First-principles data

InGaAlP3 (space group Cm), -4.5% uniaxial strain along [010] by r2SCAN meta-GGA => directionally averaged hole effective mass (harmonic mean) 0.288 mₑ, strain energy 18.74 meV per atom, uniaxial stress σ (positive in tension) -6.103 GPa
WTa2Ge2Si4 (space group C2) by MACE-MPA-0 (machine-learned potential) => bulk modulus B 236 GPa
baddeleyite-type titania (space group P21/c, no. 14) by DFT (PBEsol) => density 4.635 g cm⁻³, mean nearest-neighbour (NN) spacing 1.909 Å, cell parameter a 4.780 Å, b-axis length 4.862 Å, c-axis lattice parameter 5.002 Å, cell angle beta (conventional cell) 100.1 degrees; vs experimental value: density 4.72 g/cm³ (akaogiite)
ordered Hf0.25Ti0.75Si (space group Pm, no. 6) by r2SCAN meta-GGA => electronic density of states near the Fermi level (within about 0.2 eV) 0.256 states/eV per atom
La2MnAlO6 (space group P4/mmm, no. 123), at 5 gigapascals by DFT (PBE) => cell parameter a 3.832 Å, c-axis lattice parameter 7.606 Å, density 6.777 g cm⁻³, mean nearest-neighbour (NN) spacing 2.055 Å
Fe2Ni (space group C2/m), -1% biaxial strain in the (001) plane by DFT (PBEsol) => magnetization M 1.8 Bohr magnetons per atom
SiGe (space group P3m1), -0.5% uniaxial strain along [1-100] by GFN1-xTB (tight binding) => volume 23 Å³ per atom
ScVMo2 (space group P2/m) by WC => electronic density of states near the Fermi level (within about 0.2 eV) 1.007 states/eV per atom, ⟨v_F⟩ 3.807 10⁵ m/s
Na2YTe2F (space group Cmmm, no. 65) by DFT (PBE) => conduction-band effective mass 0.33 mₑ
PbSiCSn (space group P3m1, no. 156) by rev-vdW-DF2 => volume 21 Å³ per atom
3R-gallium(II) selenide, (0001) biaxial strain, ε = -1% by PBE+D3(BJ) => cell parameter a 3.742 Å, c-axis lattice parameter 23.95 Å, density 5.101 g cm⁻³, mean nearest-neighbour (NN) spacing 2.461 Å, shortest Ga–X distance (X in the first shell) 2.449 Å, longest center-to-vertex distance in the Ga coordination polyhedron 2.473 Å; vs experimental value: unstrained GaSe (3-layer polytype, R3m): a = 3.755, c = 23.92 Å; unstrained GaSe (hexagonal, layered): density 5.03 g/cm³
HfMoP2 (space group Imm2, no. 44), [001] axis strained uniaxially by -2.4% by SevenNet-0 (machine-learned potential) (remark: doubtful: it relaxed to a cell whose proportions differ from the given one's by over 8%) => volume 16 Å³ per atom